Simulation summary

Ag2 Gd2 In1 (P4/mbm, #127) by DFT-HSE06 -> volume 24.9 Å³/atom
Ni1 P3 Rh4 Sr2 (P-4m2, #115) by SevenNet-0 (machine-learned potential) -> volume 17.0 Å³/atom
Mo1 Nb2 Si4 Zr1 (R-3m, #166) by DFT-PBEsol -> volume 16.8 Å³/atom
TiTa2Mo4 (C2/m) by DFT-r2SCAN -> volume 16.4 Å³/atom
La4 Pd1 Pt1 Zn2 (Pmm2, #25) by HSE12s -> volume 27.2 Å³/atom
InPO4 (P6222) by DFT-PBEsol -> volume 18.2 Å³/atom [experimental value: InPO4 (Cmcm): volume = 11.75 Å³/atom (diffraction)]
Ag1 Au3 In2 Sn3 (P3m1, #156) by DFT-r2SCAN -> volume 23.6 Å³/atom
Co2 Ni1 Pd1 (P21/m, #11) by EAM (force field) -> volume 12.2 Å³/atom
Hf1 Hg1 Ni4 (F-43m, #216) by TM -> volume 13.1 Å³/atom
Sn5Ge2C3 (R3m) by DFT-r2SCAN -> volume 21.4 Å³/atom
Ag5 Pt3 (R-3m, #166) by DFT-r2SCAN -> volume 16.3 Å³/atom
EuMg5 (F-43m) by HSE12s -> volume 27.3 Å³/atom [experimental value: EuMg5 (P63/mmc): volume = 28.07 Å³/atom (diffraction)]